Computed values

| Compound | Symmetry | Theory | Result | lab value |
|---|---|---|---|---|
| Sr₂CuRhO₆ | I4/m, No. 87 | r2SCAN | Curie point Tc 343 K; TCW 307 K | - |
| Sc3Hf3MnSb2 | P-62m | r2SCAN | Curie point Tc 256 K; mean-field critical temperature 456 K; TCW 456 K; bandwidth of the spin-wave dispersion 179 meV; spin-wave stiffness constant D 389 meV Å²; magnetic exchange stiffness (Aex) 1.9 pJ/m | - |
| ScMgRu4Ga2 | P4/mmm | r2SCAN | Curie point Tc 128 K | - |
| CeCu3Mn4O12 | Im-3 | r2SCAN | Curie point Tc 465 K; mean-field critical temperature 537 K; TCW 537 K; bandwidth of the spin-wave dispersion 125 meV; spin-wave stiffness constant D 435 meV Å²; magnetic exchange stiffness (Aex) 9.6 pJ/m | - |
| monoclinic lanthanum nickel manganese oxide | - | r2SCAN | Curie point Tc 192 K; mean-field critical temperature 315 K; TCW 282 K; bandwidth of the spin-wave dispersion 170 meV; spin-wave stiffness constant D 82 meV Å²; magnetic exchange stiffness (Aex) 1.4 pJ/m | Curie temperature 288 K (roughly, by SQUID magnetometry, on a single crystal); La2NiMnO6 (double perovskite): Curie-Weiss temperature 274 K (ceramic, Curie-Weiss fit) |
| MnSbF₂ | R-3m, No. 166 | r2SCAN | Curie point Tc 12 K; mean-field critical temperature 21 K; TCW 21 K; bandwidth of the spin-wave dispersion 3.1 meV | - |
| Sr₄MnPdO₈ | Cmmm, No. 65 | r2SCAN | Curie point Tc 36 K; mean-field critical temperature 44 K; TCW 44 K; bandwidth of the spin-wave dispersion 9.2 meV | - |
| V₃CrIr₄ | Cmmm, No. 65 | r2SCAN | Curie point Tc 394 K | - |